Calculated properties

orthorhombic NaLiCdSiO₄ (Pmm2) was studied in GGA-PBEsol (remark: doubtful), where its calculated band gap equals 0.36 eV.

Within r2SCAN meta-GGA, a sheet of alpha-MoO3 (Pnma) (1 layer) is found to have a calculated band gap of 1.96 eV. In the lab, bulk MoO3 (Pnma) shows a band gap of 2.8 eV (powder, diffuse reflectance).

The (101) surface of phi-AgIn2 (I4/mcm) (6.7 Å film) was studied in WC, where its calculated band gap equals 0.00 eV. In the lab, bulk AgIn2 (C16, I4/mcm) shows a band gap of 0 eV (a metal, no gap).

monoclinic SnSi₂GeO₈ (C2) was studied in HSE06@PBE, where its calculated band gap equals 5.30 eV.

orthorhombic GeSiO₄ (F222) was studied in GGA-PBE, where its calculated band gap equals 3.94 eV.

Within r2SCAN meta-GGA, rhombohedral Al₂AsSb (R3m) is found to have a calculated band gap of 0.89 eV.

monoclinic ZrSiN₂O (Cc) was studied in HSE06@PBE, where its calculated band gap equals 4.85 eV.

Within PBE0@PBE, tetragonal HfZr₄O₁₀(100) (I4/m) (film thickness 8.0 Å) is found to have a calculated band gap of 3.13 eV.

Within DFT-LDA, GeBiSbTe4 (R3m) is found to have a calculated band gap of 0.32 eV. Experiment gives GeBiSbTe4 (trigonal, R-3m) a band gap of 0.2 eV.

Within HSE06 hybrid DFT, hexagonal mercury(II) sulfide (HgS) (P6₃mc) is found to have a calculated band gap of 0.47 eV. Measurements on HgS (P3221) find a band gap of 2.0 eV.

tetragonal hafnium titanate (HfTiO₄) (I4₁md) was studied in PBEsol0, where its calculated band gap equals 4.70 eV. As measured, HfTiO4 (orthorhombic, Pbcn) has an optical gap of 3.42 eV (film, annealed, indirect allowed transition, XPS Hf:Ti 0.38:0.62, optical absorption).

Within DFT-LDA, orthorhombic Ga₂AlAs₂Sb (Pmn2₁) is found to have a calculated band gap of 0.38 eV.

AuCu3-type NdPt₃(111) (film thickness 4.7 Å) was studied in GGA-PBEsol, where its calculated band gap equals 0.00 eV.

Within GGA-PBEsol, a sheet of HfS2 is found to have a calculated band gap of 1.11 eV.

orthorhombic Cs₅Rb₆NaO₁₂ (Pmm2) was studied in HSE06@PBE, where its calculated band gap equals 2.95 eV.

Within GGA-PBE, trigonal GaAl₃N₃P (P3m1) is found to have a calculated band gap of 0.00 eV.

Within DFT-LDA, the (100) surface of Cr3GeN (P-421m) (7.9 Å film) (remark: doubtful) is found to have a calculated band gap of 0.00 eV.

chalcopyrite Ga₂PAs(110) (film thickness 17.7 Å) was studied in HSE06@PBE, where its calculated band gap equals 1.56 eV. Experiment gives bulk Ga2PAs (alloy, F-43m) a band gap of 2.0 eV (300 K).

Within DFT-LDA, monoclinic TaWO₃ (Cm) is found to have a calculated band gap of 0.00 eV.

Within r2SCAN meta-GGA, trigonal In₂AsSb(112̄0) (P3m1) (film thickness 6.7 Å) is found to have a calculated band gap of 0.98 eV. Experimentally, InAs0.50Sb0.50 (alloy, zinc blende, F-43m) has a band gap of 0.11 eV (film, 5 K, magneto-infrared transmission).

Within GGA-PBE, a thin (112̄0)-oriented layer of MgZnSe₂ (≈10 Å thick, Se → Te substitution at the outermost Se sites) is found to have a calculated band gap of 2.28 eV.

Within GGA-PBE, a two-dimensional structure of NbWTeS₃ is found to have a calculated band gap of 0.00 eV.

Within r2SCAN meta-GGA, the (111) surface of cubic BaCl2 (Fm-3m) (8.4 Å film) is found to have a calculated band gap of 6.12 eV.

Within HSEsol, chalcopyrite magnesium silicon arsenide(110) (I4̄2d) (film thickness 6.3 Å) is found to have a calculated band gap of 0.92 eV. Measurements on bulk MgSiAs2 (I-42d) find a band gap of 1.83 eV.